DFT results

Formula	Space group	Theory	Remark	Bulk over shear modulus	Longitudinal sound speed [km/s]	Transverse sound speed [km/s]	Mean sound speed [km/s]	Debye temperature [K]	Minimum lattice thermal conductivity [W/(m K)]	measured
LaSi (lanthanum monosilicide)	Cmcm	r²SCAN	metallic, and in good metals electrons carry most of the heat	1.47	4.84	2.89	3.20	322	0.68	LaSi (Pnma): Debye temperature = 317 K (ceramic, calorimetric, heat capacity)